DFT results

compound, space group, case, measured, theory, remark, result
SiGe2S6, Fdd2, -, -, r2SCAN meta-GGA, -, average volume per atom 27.5 Å³/atom
V2WMo, Fm-3m, at 3 GPa, -, PET-MAD-S 1.6 (machine-learned potential), without LO-TO splitting, highest Γ-point phonon frequency 269 1/cm
CuZn5, R32, -, -, r2SCAN meta-GGA, -, calculated band gap 0.00 eV
PbLa2TiO6, R-3, -, -, DFT (PBEsol), -, harmonic average of the effective mass of holes over crystal directions 0.819 m_0; shear modulus (VRH average) 41.84 GPa; isotropic Young's modulus in the Voigt–Reuss–Hill (VRH) scheme 110.5 GPa; c11 216.9 GPa; c12 108.6 GPa
Zn2GeSiN4, I-4, -3% biaxial strain in the (001) plane, -, EV93, -, calculated lowest direct bandgap 3.023 eV
Al2PSb, R3m, at 2 GPa, -, r2SCAN meta-GGA, -, average volume per atom 24.1 Å³/atom
LaCuS2, P3m1, at 2 GPa, -, r2SCAN+D3(BJ), without LO-TO splitting, highest Γ-point phonon frequency 343 1/cm
Li2ScGaS4, I-4, -, -, r2SCAN+D3(BJ)-ATM, doubtful, harmonic average of the effective mass of holes over crystal directions 1.788 m_0
SnPbSeTe, Pmn21, -, -, r2SCAN+rVV10, -, formation energy per atom -0.44 eV per atom
NbMo2In9, Fmmm, -, -, HSE06 hybrid DFT, -, "density of electronic states g(E) within roughly 0.4 eV on either side of the Fermi level 0.166 states/eV per atom; near-EF spin polarization 27.19 %; maximum atom-resolved spin moment 1.176 Bohr magnetons; energy of mixing ΔE_mix (reference states: MoIn3 and NbIn3, both in space group I4/mmm) 5.110 meV/atom"
antiperovskite Sr3SnO, Pm-3m, -, -, DFT (PBEsol), without LO-TO splitting, highest Γ-point phonon frequency 247 1/cm
MgTiIrGa, F-43m, -, -, SevenNet-l3i5 (machine-learned potential), -, average volume per atom 15.0 Å³/atom
Pt5Se6Te4, P3m1, at 1.5 GPa, -, HSE06+D3(BJ), -, calculated band gap 0.00 eV
NiAs-type AlAs, P6_3/mmc, -1% uniaxial strain along [0001], unstrained AlAs (F-43m): volume = 22.67 Å³/atom (diffraction), PET-OMat-S (machine-learned potential), -, average volume per atom 18.6 Å³/atom
rock-salt CdO, -, +1.6% biaxial strain in the (001) plane, "unstrained CdO (rocksalt, Fm-3m): highest zone-centre phonon = 262 cm⁻¹ (infrared measurements)", HSE06 hybrid DFT, without LO-TO splitting, highest Γ-point phonon frequency 296 1/cm
W2Te3Se, Cm, -, -, optB88-vdW, -, conduction-band effective mass 0.51 m_0
LaSrMg4, F-43m, -, -, r2SCAN meta-GGA, -, total EPC strength λ 0.302; electron mean free path at room temperature 6.522 nm
Sr2ZnO3, Immm, -, -, r2SCAN+rVV10, doubtful, conduction-band effective mass 0.63 m_0
RbMgSb, P4/nmm, -, -, DFT (PBEsol), -, Debye temperature derived from elastic moduli 195.2 K
InAl2, R-3m, -, -, MACE-MPA-0 (machine-learned potential), without LO-TO splitting, highest Γ-point phonon frequency 219 1/cm
TiNi2P2, P-3m1, -, -, DFT (PBEsol), "doubtful: the average over energy may be far from the value at the Fermi level itself, and can even change the other way", density of electronic states g(E) within roughly 0.2 eV on either side of the Fermi level 0.790 states/eV per atom
Sn3Ge2Si3, P3m1, at 0.5 GPa, -, r2SCAN meta-GGA, -, cell parameter a 4.135 angstrom; c 13.91 angstrom; ρ 4.719 g cm⁻³; average nearest-neighbor distance 2.506 angstrom; min. Ge–1NN distance 2.422 angstrom; largest Ge–ligand distance in the first coordination shell 2.663 angstrom
In2Ga3As4Sb, R3m, -2% biaxial strain in the (0001) plane, -, r2SCAN meta-GGA, -, cell parameter a 4.109 angstrom; c 52.34 angstrom; ρ 5.601 g cm⁻³; average nearest-neighbor distance 2.525 angstrom; min. Sb–1NN distance 2.648 angstrom; largest Sb–ligand distance in the first coordination shell 2.709 angstrom
Lu4SnC2P, P-6m2, -, -, DFT (PBEsol), -, c33 202.0 GPa; c44 66.77 GPa; VRH Poisson's ratio 0.223; polycrystalline longitudinal sound velocity 4.332 km/s; aggregate shear-wave velocity VS 2.585 km/s; Debye temperature derived from elastic moduli 321.1 K
TaSi, Pnma, +0.5% uniaxial strain along [001], -, OFR2, -, average volume per atom 15.1 Å³/atom
Zn3S2Te, I-4m2, "-1.5% uniaxial strain along [001], other dimensions held", -, DFT-LDA, -, "strain-induced change in total energy 1.487 meV/atom; uniaxial stress (+ tensile, − compressive) -1.471 GPa"
HfSi5C6, R3, -3% biaxial strain in the (0001) plane, -, r2SCAN meta-GGA, -, strain-induced change in total energy 33.37 meV/atom; mean in-plane stress (negative in compression) -16.43 GPa
AgAlC4P2N2, Cmm2, -, -, DFT (PBEsol), doubtful, harmonic average of the effective mass of holes over crystal directions 2.105 m_0
Pt3Au2, P-3m1, -, -, DFT (PBEsol), -, "in-plane ρ0 × λ (⊥ c) 5.665 10⁻¹⁶ Ω m²; bulk resistivity × MFP, c direction 8.046 10⁻¹⁶ Ω m²; VRH Poisson's ratio 0.401; polycrystalline longitudinal sound velocity 3.852 km/s; aggregate shear-wave velocity VS 1.569 km/s; Debye temperature derived from elastic moduli 210.8 K"
BeZn5S4Se2, P3m1, -, -, MACE-MPA-0+D3(BJ) (machine-learned potential), -, average volume per atom 19.6 Å³/atom
ZnO, F-43m, -, band gap = 3.27 eV (zinc blende), optB86b-vdW, -, calculated band gap 0.67 eV
zinc-blende ZnS, F-43m, -1% uniaxial strain along [001], -, PET-MAD-S 1.6 (machine-learned potential), -, "strain-induced change in total energy 0.296 meV/atom; uniaxial stress (+ tensile, − compressive) -0.518 GPa"